Computed values

rVV10 gives a (110)-oriented L21 ZrCo₂Al surface (film 10.6 angstroms in thickness) a largest single-site spin moment (m_max) of 0.075 μB.
HSE06 predicts that the (010) surface of LiVF4 (space group Cmmm) (10.0 Å film) has a largest single-site spin moment (m_max) of 1.880 μB.
r2SCAN predicts that the (110) surface of Eu2RuH6 (space group Fm-3m) (5.2 Å film) has a largest single-site spin moment (m_max) of 6.557 μB.
HSE06+D3 gives a two-dimensional crystal of CuGeO₃ (space group C2/m, monoclinic) (2L) (remark: not the ground state) a largest single-site spin moment (m_max) of 0.739 μB.
r2SCAN predicts that the (11-20) surface of CoRhF6 (space group R-3) (9.9 Å film) has a largest single-site spin moment (m_max) of 2.994 μB.
BEEF-vdW gives a (010)-oriented V₅Mn₆Ge surface (space group Cmmm, orthorhombic) (film 12.0 angstroms in thickness) (remark: doubtful: the result may owe much to the strain of another method's geometry) a largest single-site spin moment (m_max) of 2.999 μB.
vdW-DF2 gives bismuth at the zinc position in KZnB₃O₆ (space group P-1, triclinic) (1 out of 4) (remark: doubtful: differences from other cells or methods may come from unequal k-meshes, smearings or other settings) a largest single-site spin moment (m_max) of 0.396 μB.
LDA+U gives a two-dimensional crystal of CdI2-type CoBr₂ (1 monolayer) a largest single-site spin moment (m_max) of 2.575 μB.
r2SCAN predicts that a neutral vacant phosphorus site (site 1 of 3) in Al₄B₃P₃As₄ (space group R3m, rhombohedral) (56-atom supercell) has a largest single-site spin moment (m_max) of 0.093 μB.
WC predicts that Ba₃MnSn₂O₉ (space group P-3m1, trigonal) has a largest single-site spin moment (m_max) of 2.595 μB.
PBEsol+SOC predicts that a (100)-oriented Pr₂Fe₂O₃Se₂ surface (space group I4/mmm, tetragonal) (film 3.9 angstroms in thickness) has a largest single-site spin moment (m_max) of 3.141 μB.
r²SCAN+rVV10 predicts that PbMn2I6 (space group C2/m) has a largest single-site spin moment (m_max) of 4.646 μB.
HSE06 predicts that L12 Fe₃Pt has a largest single-site spin moment (m_max) of 3.314 μB. As measured, it has an ordered moment of 2.7 μB (for Fe).
r²SCAN+rVV10 gives AgMnO₂ (space group C2/m, monoclinic) (remark: not the ground state) a largest single-site spin moment (m_max) of 3.465 μB.
HISS gives Ba₂ZrMoO₆ (space group I4/mmm, tetragonal) a largest single-site spin moment (m_max) of 1.284 μB.
PBEsol predicts that a (100)-oriented LiFeCl₄ surface (space group I-4, tetragonal) (film 5.6 angstroms in thickness) has a largest single-site spin moment (m_max) of 3.665 μB.